Simulation summary

Crystal  Space group  Case  Method  Remark  Result  experiment
K2NiF4-type Ba2ZrO4  -  -  DFT (PBEsol)  -  G_Hill 59.04 GPa; modulus of elasticity (Hill average) 151.9 GPa; elastic modulus C11 233.6 GPa; elastic modulus C12 56.60 GPa; elastic modulus C13 71.30 GPa  -
KLaS2 (potassium lanthanum sulfide)  #166  +3% (0001) biaxial strain  DFT (PBEsol)  -  theoretical energy band gap 2.67 eV  KLaS2 (R-3m): band gap 3.82 eV (doped, band edge in photoluminescence excitation)
frankdicksonite (barium difluoride)  -  uniaxial [110] strain of -1.5%  DFT-LDA  -  theoretical energy band gap 6.77 eV  unstrained BaF2 (Fm-3m): band gap 10.5 eV
LiLuO2  #141  -  HSE06@PBE  -  theoretical minimum vertical band gap 6.281 eV  -
AgAl3  #221  -  DFT (PBEsol)  -  average DOS within approximately ±0.2 eV of the Fermi level 0.344 states/eV per atom; mean Fermi speed 12.89 10⁵ m/s; G_Hill 23.39 GPa; modulus of elasticity (Hill average) 64.68 GPa; elastic modulus C11 152.5 GPa; elastic modulus C12 61.10 GPa  -
Ca2AsI  #166  -  DFT (PBEsol)  -  mean atomic volume 29.9 Å3/atom  volume 31.10 Å³/atom (diffraction)
CsCl-type ruthenium monoaluminide  -  shear strain of +4.5% between the [110] and [001] directions  DFT (PBEsol)  without LO-TO splitting  highest optical phonon frequency at Γ 354 cm-1  -
TaW2  #139  -  r2SCAN meta-GGA  -  average DOS within approximately ±0.2 eV of the Fermi level 0.366 states/eV per atom; mean Fermi speed 8.103 10⁵ m/s  -